First-principles data

formula & space group & case & functional & remark & result & experiment \\
\hline
Mg$_{4}$TeSe$_{3}$ & I-42m, #121 & - & r2SCAN+rVV10 & - & volume 27.7 Å³ per atom & - \\
Mg$_{2}$InSbTe$_{2}$ & P3m1, #156 & - & HSE06 & - & calculated min. direct gap 1.36 eV & - \\
Ru$_{2}$O$_{5}$ & C2/c, #15 & - & PBE0 & - & calculated E$_{g}$ 1.81 eV & - \\
KCdAu$_{3}$(CN)$_{6}$ & P312, #149 & - & r2SCAN & - & volumetric mass density 4.46 g/cc; formation energy with respect to competing phases 248 meV per atom; cohesion energy 4.98 eV per atom & - \\
FeCoRuP & P4/nmm, #129 & - & r2SCAN & the magnetic order is undecided & net magnetization 0.00 Bohr magnetons per atom & - \\
Lu2ThO4F2 & P-3m1 & - & r2SCAN & - & heat of formation -4.12 eV per atom & - \\
trirutile LiNiFeF$_{6}$ & P4$_{2}$nm, #102 & element: Li & r2SCAN+U & - & binding energy averaged over all Li atoms in the crystal 6.40 eV per atom; average potential vs. Li metal for complete Li removal 6.40 V; (V$_{filled}$ − V$_{empty}$)/V$_{empty}$ for Li insertion 3.3 %; energy above the convex hull of competing phases for the host emptied of all lithium 47 meV per atom; gravimetric energy density as a cathode for Li-ion batteries 728 Wh/kg & - \\
Rb$_{2}$HgCoF$_{6}$ & Fm-3m, #225 & - & r2SCAN+U & - & maximum local magnetic moment 2.62 μ_B; μ$_{0M}$ 0.00 T; FM stabilisation energy against the most favourable competing order -9 meV per magnetic atom & - \\
La$_{2}$MgZrO$_{6}$ & C2/m, #12 & - & r2SCAN & the crystal is unstable & energy released on reaction with ice 1.06 eV per molecule & - \\
YbAuIn$_{4}$ & Cmcm, #63 & - & r2SCAN & - & heat of formation -0.42 eV per atom & - \\
BaBeF$_{4}$ & I4$_{1}$/a, #88 & - & r2SCAN & - & volumetric mass density 4.40 g/cc; formation energy with respect to competing phases 36 meV per atom; cohesion energy 5.46 eV per atom & - \\
LiCu$_{2}$PS$_{4}$ & I-42m, #121 & - & HSE06 & - & heat of formation -0.63 eV per atom & - \\
NbReSe4 & Cm & - & r2SCAN+rVV10 & - & volumetric mass density 7.67 g/cc; formation energy with respect to competing phases 72 meV per atom; cohesion energy 4.93 eV per atom; density of states at the Fermi level 0.26 per eV per atom & - \\
Bi$_{2}$ZnTiO$_{6}$ & I4mm, #107 & - & r2SCAN+rVV10 & - & volume 13.1 Å³ per atom & - \\
LiBaVO$_{4}$ & P6$_{3}$, #173 & - & DD-r2SCANH with spin-orbit coupling & - & calculated E$_{g}$ 7.18 eV & - \\
Ba$_{2}$Ag$_{6}$Al$_{11}$ & R-3m, #166 & - & r2SCAN & - & volumetric mass density 5.51 g/cc; formation energy with respect to competing phases 25 meV per atom; cohesion energy 3.37 eV per atom; density of states at the Fermi level 0.28 per eV per atom & - \\
La$_{3}$SiBi$_{2}$ & C2/m, #12 & - & r2SCAN & - & volume 33.6 Å³ per atom & - \\
K$_{2}$BaPo$_{2}$ & P-3m1, #164 & - & the RPA on the volume (on PBEsol's orbitals) & - & volume in the random-phase approximation 45.36 Å³ per atom & - \\
RbBaHfTaO6 & P4/nmm & - & r2SCAN & - & volumetric mass density 8.11 g/cc; cohesion energy 6.69 eV per atom & - \\
K$_{2}$LiYP$_{2}$ & P-4m2, #115 & - & r2SCANh & - & heat of formation -0.98 eV per atom & - \\
ZrSe3 & P21/m & - & PBE & - & volume 26.6 Å³ per atom & volume 23.89 Å³/atom (diffraction) \\
Co$_{5}$Ru$_{3}$P$_{4}$ & Pm, #6 & - & r2SCAN+rVV10 & - & volumetric mass density 8.85 g/cc; formation energy with respect to competing phases 10 meV per atom; cohesion energy 5.42 eV per atom; density of states at the Fermi level 0.47 per eV per atom & - \\
rhombohedral perovskite LaGaO$_{3}$ & - & - & r2SCAN & - & net magnetization 0.00 Bohr magnetons per atom & - \\
Th$_{4}$U$_{3}$Tc$_{3}$ & P6$_{3}$mc, #186 & no spin & r2SCAN & - & shear elastic modulus 32.2 GPa; elastic modulus (E) 85.7 GPa & - \\
YCo$_{2}$ & I4$_{1}$/amd, #141 & - & r2SCAN & - & self-consistent r2SCAN anisotropy field 2.7 T; self-consistent r2SCAN magnetic hardness parameter 1.66; upper bound on (BH)_max from self-consistent r2SCAN 48 kJ/m³; magnetic polarization (J = μ_0M) from r2SCAN 0.49 T & - \\
EuZr(PO$_{4}$)$_{2}$ & C2/m, #12 & - & r2SCAN & - & volume 13.9 Å³ per atom & - \\
NaCl-type RhH & - & no spin & PBE & - & volume 8.2 Å³ per atom & - \\
Cd$_{3}$SeI$_{4}$ & P1, #1 & - & HSE06 & - & net magnetization 0.00 Bohr magnetons per atom & - \\
CrNbVO$_{6}$ & P4$_{2}$nm, #102 & - & r2SCAN & - & net magnetization 0.44 Bohr magnetons per atom & - \\
Ba$_{2}$Bi$_{2}$O$_{5}$ & P2$_{1}$/m, #11 & - & HSE06 & - & net magnetization 0.00 Bohr magnetons per atom & - \\
SrCa$_{2}$Mn$_{6}$N$_{6}$ & R-3, #148 & - & r2SCAN+rVV10 & - & volume 12.9 Å³ per atom & - \\
CaAu$_{7}$Si$_{2}$ & Cmmm, #65 & - & r2SCAN & - & bulk modulus 121 GPa & - \\